{"formula": "orthorhombic Cd4 Hg1 Mg2 Te8 Zn1", "sg": "Imm2, #44", "xc": "GGA-PBE", "formation energy per atom [eV per atom]": -0.52}
{"formula": "Fe3Co2", "sg": "Fmmm", "xc": "r²SCAN", "DOS within ~0.2 eV of EF [states/eV per atom]": 0.612, "spin polarization near the Fermi level [%]": -58.02, "largest local magnetic moment (spin contribution) [Bohr magnetons]": 2.679}
{"formula": "L12 Pd3Fe(111) slab", "case": "4.4 Å thick film", "xc": "GGA-PBEsol", "surface energy [J m⁻²]": 1.75}
{"formula": "Ga1 In5 Te6", "case": "sheet", "xc": "SCAN", "calculated bandgap [eV]": 1.80}
{"formula": "orthorhombic Ba4 Cd1 O6 Sr1", "sg": "Pmmm, #47", "xc": "SevenNet-l3i5 (machine-learned potential)", "formation energy per atom [eV per atom]": -2.25}
{"formula": "orthorhombic Hf1 O8 Ti2 Zr1", "sg": "Cmm2, #35", "case": "P dopant on an O site (P_O) (site 2 of 4), doped with 12.5% phosphorus", "xc": "GGA-PBE", "net spin magnetic moment per cell [Bohr magnetons]": 1, "largest local magnetic moment (spin contribution) [Bohr magnetons]": 0.828}
{"formula": "monoclinic Ge4 Se3 Sn2 Te3(010) slab", "sg": "Cm, #8", "case": "6.3 Å thick film", "xc": "GGA-PBEsol", "ionization energy [eV]": 4.75}
{"formula": "Co1 Mn1 Ni1 Pt1", "case": "(110) film, film thickness ~8 Å, plane indexed on the ordered lattice, W replacing the outermost Mn atoms", "xc": "r²SCAN", "electron work function [eV]": 5.11}
{"formula": "rock-salt NaH", "xc": "GGA-PBE", "volume [Å3/atom]": 14.1, "experimental value": "volume 14.53 Å³/atom (diffraction)"}
{"formula": "Pt3Cu", "sg": "Pmmm", "xc": "MACE-MPA-0 (machine-learned potential)", "volume [Å3/atom]": 14.8}
{"formula": "hexagonal GaP", "xc": "optB88-vdW", "calculated bandgap [eV]": 1.40, "experimental value": "GaP (wurtzite, P63mc): band gap 2.13 eV (nanostructure, 4 K)"}
{"formula": "ZrNbC2", "sg": "P4/mmm", "case": "Pb substituting for Zr, 1 in 8", "xc": "GGA-PBE", "DOS within ~0.4 eV of EF [states/eV per atom]": 0.304}